DFT results

Within PBE+D3(BJ), Rb4PBr (P-6m2) (remark: without LO-TO splitting) is found to have a highest Γ-point phonon frequency of 151 cm-1. Cu2Sc2S3Se (C2) was studied in PET-OMat-S (machine-learned potential) (remark: without LO-TO splitting), where its highest Γ-point phonon frequency equals 342 cm-1. Within RPBE, SnGe2O6 (C222) (remark: without LO-TO splitting) is found to have a highest Γ-point phonon frequency of 948 cm-1. Within GGA-PBE, CsCl-type SiRu (remark: without LO-TO splitting) is found to have a highest Γ-point phonon frequency of 220 cm-1. Ga2PSb (P3m1) was studied in PET-OMat-S (machine-learned potential) (remark: without LO-TO splitting), where its highest Γ-point phonon frequency equals 319 cm-1. Within PET-OMat-S (machine-learned potential), K2Hg3Ge2Se8 (C2) (remark: without LO-TO splitting) is found to have a highest Γ-point phonon frequency of 276 cm-1. GeSi5C5Sn (P3m1) was studied in SevenNet-l3i5 (machine-learned potential) (remark: without LO-TO splitting), where its highest Γ-point phonon frequency equals 843 cm-1. Within DFT-LDA, MgBe2N2 (P-3m1) (remark: without LO-TO splitting) is found to have a highest Γ-point phonon frequency of 811 cm-1. Within GGA-PBE, B2 FeRh (Pm-3m) (remark: without LO-TO splitting) is found to have a highest Γ-point phonon frequency of 184 cm-1. In experiments on unstrained GaSe (γ, R3m), the highest zone-centre phonon is 307.4 cm⁻¹ (single crystal, 298 K, A1 mode, Raman scattering). Within PBE+D3(BJ), γ-gallium selenide (+2% equibiaxial strain in (0001), other strain components zero) (remark: without LO-TO splitting) is found to have a highest Γ-point phonon frequency of 300 cm-1. IrCoNi2Si4 (Pm) was studied in SevenNet-0 (machine-learned potential) (remark: without LO-TO splitting), where its highest Γ-point phonon frequency equals 414 cm-1. Within r²SCAN, Ga5AlN6 (P31m) (remark: without LO-TO splitting) is found to have a highest Γ-point phonon frequency of 707 cm-1. GeBiInTe4 (P2) was studied in PET-OMAD-S (machine-learned potential) (remark: without LO-TO splitting), where its highest Γ-point phonon frequency equals 165 cm-1. In experiments on unstrained BiSbSe2Te (R3m), the highest zone-centre phonon is 186.6 cm⁻¹ (5 K, polarised Raman scattering). BiSbSe2Te (R3m) (biaxial ε∥ = +2.4%, (0001) plane) was studied in PET-OMAD-S+D3(BJ) (machine-learned potential) (remark: without LO-TO splitting), where its highest Γ-point phonon frequency equals 175 cm-1. NiSc (Pm-3m) (+3% biaxial strain in the (001) plane) was studied in r²SCAN (remark: without LO-TO splitting), where its highest Γ-point phonon frequency equals 193 cm-1. Within GGA-PBEsol, ordered AlP0.5Sb0.5 (P3m1) (uniaxially strained by -3% along [11-20], zero transverse strain) (remark: without LO-TO splitting) is found to have a highest Γ-point phonon frequency of 424 cm-1.